First-principles data

Pt-Ag-Sn compound Pt<sub>2</sub>AgSn<sub>4</sub> in R-3m, no. 166 by rev-vdW-DF2 → density of states within about 0.4 eV of the Fermi energy 0.359 states/eV per atom
Re-Al compound Re<sub>4</sub>Al<sub>11</sub> in P-1, no. 2, neutral Re antisite on the Al site (ReAl) (site 5 of 6), simulation box of 30 atoms by HSE06 hybrid DFT → density of states within about 0.4 eV of the Fermi energy 0.177 states/eV per atom
Ti-Al compound TiAl<sub>6</sub> in C2/m, no. 12 by HSE06 hybrid DFT → density of states within about 0.4 eV of the Fermi energy 0.481 states/eV per atom
OsO<sub>2</sub>Cl<sub>2</sub>, isolated sheet by r2SCAN meta-GGA (remark: doubtful: the cells may be in different spin or electronic states, so their differences needn't come from the stated change) → density of states within about 0.4 eV of the Fermi energy 0.701 states/eV per atom
Nb-In compound Nb<sub>3</sub>In in P4/mmm, no. 123 by vdW-DF-cx → density of states within about 0.4 eV of the Fermi energy 0.679 states/eV per atom
ordered MoVSe<sub>3.5</sub>Te<sub>0.5</sub> in Cm, no. 8 by vdW-DF2 → density of states within about 0.4 eV of the Fermi energy 0.263 states/eV per atom, spin polarization near the Fermi level -29.08 %, largest local magnetic moment (spin contribution) 0.951 μB
Ru5Rh2Al7 in P2/m, Fe substituting for Rh, 1 in 4 by r2SCAN+rVV10 → density of states within about 0.4 eV of the Fermi energy 0.492 states/eV per atom, spin polarization near the Fermi level -5.22 %, net spin magnetic moment per cell 3.612 μB, largest local magnetic moment (spin contribution) 3.031 μB
Ta2NbVN4 in Pmm2, C substituting for N (next to 1 Nb, 3 Ta and 2 V), 1 in 16 by HISS → density of states within about 0.4 eV of the Fermi energy 0.171 states/eV per atom
Mg-Y-Co compound MgYCo<sub>4</sub> in F-43m, no. 216 by r2SCAN meta-GGA → density of states within about 0.4 eV of the Fermi energy 0.907 states/eV per atom, spin polarization near the Fermi level -59.25 %, largest local magnetic moment (spin contribution) 1.650 μB [experimental value: ordered moment 1 μB (for Co, spontaneous magnetization per Co atom)]
Sc<sub>2</sub>AsTe in P6<sub>3</sub>/mmc, no. 194, (11-20) surface plane, 5.9 Å thick film by DFT (PBEsol) → density of states within about 0.4 eV of the Fermi energy 0.598 states/eV per atom
Zn-Ga-Al compound Zn<sub>2</sub>Ga<sub>2</sub>Al<sub>3</sub> in P-1, no. 2 by r2SCAN-L → density of states within about 0.4 eV of the Fermi energy 0.364 states/eV per atom
Hf2Ta2V3C7 in R-3m, Zr substituting for Ta, 16.7% Zr by BLYP → density of states within about 0.4 eV of the Fermi energy 0.419 states/eV per atom
titanium nickel silicide (TiNiSi) in P-62m, no. 189, neutral Ti vacancy (VTi), simulation box of 27 atoms by HSEsol → density of states within about 0.4 eV of the Fermi energy 0.422 states/eV per atom
CaV2O4 in Cmcm, Ni substituting for V, 1 in 12 by r2SCAN meta-GGA (remark: doubtful) → density of states within about 0.4 eV of the Fermi energy 0.352 states/eV per atom, spin polarization near the Fermi level 81.01 %, net spin magnetic moment per cell 19.12 μB, largest local magnetic moment (spin contribution) 1.655 μB
SrHg3 in P63/mmc, Ba substituting for Sr, 25% Ba by optB88-vdW → density of states within about 0.4 eV of the Fermi energy 0.513 states/eV per atom
Fe-Pt-Al compound Fe<sub>3</sub>PtAl<sub>4</sub> in P4/mmm, no. 123 by r2SCAN meta-GGA (remark: doubtful) → density of states within about 0.4 eV of the Fermi energy 0.500 states/eV per atom, spin polarization near the Fermi level -35.84 %, largest local magnetic moment (spin contribution) 2.377 μB
copper nickel iridium sulfide (CuNiIrS<sub>4</sub>) in Imma, no. 74 by DFT (PBEsol) → density of states within about 0.4 eV of the Fermi energy 0.510 states/eV per atom
Ga-Al compound Ga<sub>2</sub>Al in P4/mmm, no. 123, neutral Al interstitial (Al<sub>i</sub>), simulation box of 54 atoms by HISS → density of states within about 0.4 eV of the Fermi energy 0.318 states/eV per atom
Pt-Zn compound PtZn<sub>3</sub> in Pm-3m, no. 221, Cu replacing Pt (CuPt), site fraction 1/8 by r2SCAN meta-GGA → density of states within about 0.4 eV of the Fermi energy 0.275 states/eV per atom
La-Pd-Sn compound LaPdSn in P31m, no. 157, neutral Pd antisite on the Sn site (PdSn), simulation box of 27 atoms by TM → density of states within about 0.4 eV of the Fermi energy 0.508 states/eV per atom
Ta-Nb-Rh compound Ta<sub>2</sub>Nb<sub>5</sub>Rh in I4/mmm, no. 139 by SCAN+rVV10 → density of states within about 0.4 eV of the Fermi energy 0.792 states/eV per atom
copper zinc gallium telluride (Cu<sub>2</sub>ZnGaTe<sub>4</sub>) in I-42m, no. 121, neutral Cu antisite on the Zn site (CuZn), simulation box of 32 atoms by r2SCAN+SOC → density of states within about 0.4 eV of the Fermi energy 0.442 states/eV per atom
LiMoOsAl in F-43m, Cd substituting for Al, 1 in 8 by v2-sregTM → density of states within about 0.4 eV of the Fermi energy 0.326 states/eV per atom
Fe-Ni compound FeNi<sub>5</sub> in Amm2, no. 38, neutral Fe antisite on the Ni site (FeNi) (site 3 of 5), simulation box of 36 atoms by r2SCAN meta-GGA → density of states within about 0.4 eV of the Fermi energy 0.936 states/eV per atom, spin polarization near the Fermi level -68.52 %, net spin magnetic moment per cell 40.5 μB, largest local magnetic moment (spin contribution) 3.088 μB
Sr-Mg-Au-In compound Sr<sub>2</sub>MgAu<sub>4</sub>In<sub>3</sub> in C222, no. 21 by HSE06 hybrid DFT → density of states within about 0.4 eV of the Fermi energy 0.429 states/eV per atom
Pt-Cu compound Pt<sub>7</sub>Cu in Fm-3m, no. 225 by r2SCAN meta-GGA → density of states within about 0.4 eV of the Fermi energy 1.132 states/eV per atom
titanium germanide (Ti<sub>5</sub>Ge<sub>3</sub>) in P6<sub>3</sub>/mcm, no. 193, Sc replacing Ge (ScGe), site fraction 1/12 by DFT (PBEsol) → density of states within about 0.4 eV of the Fermi energy 0.850 states/eV per atom
Au-Cu-Zn compound AuCu<sub>2</sub>Zn in Pmm2, no. 25, In replacing Zn (InZn), site fraction 1/8 by HSE06 hybrid DFT → density of states within about 0.4 eV of the Fermi energy 0.236 states/eV per atom
La-Pd-Cu-Al compound La<sub>3</sub>Pd<sub>2</sub>CuAl<sub>3</sub> in P31m, no. 157, Gd replacing La (GdLa), site fraction 1/9 by HSEsol → density of states within about 0.4 eV of the Fermi energy 0.429 states/eV per atom, spin polarization near the Fermi level 0.41 %, net spin magnetic moment per cell 7.215 μB, largest local magnetic moment (spin contribution) 7.139 μB
Sc2Sn3Bi in I41/amd by r2SCAN meta-GGA → density of states within about 0.4 eV of the Fermi energy 0.446 states/eV per atom
TaNbMnRu3 in I4/mmm by DFT (PBEsol) → density of states within about 0.4 eV of the Fermi energy 0.705 states/eV per atom, spin polarization near the Fermi level 13.95 %, largest local magnetic moment (spin contribution) 3.548 μB, ΔE<sub>mix</sub> vs. P4/mmm Ta<sub>2</sub>MnRu<sub>3</sub> and P4/mmm Nb<sub>2</sub>MnRu<sub>3</sub> -0.161 meV/atom
FeNbScSiGe in Cm, no. 8 by HISS+SOC → density of states within about 0.4 eV of the Fermi energy 0.419 states/eV per atom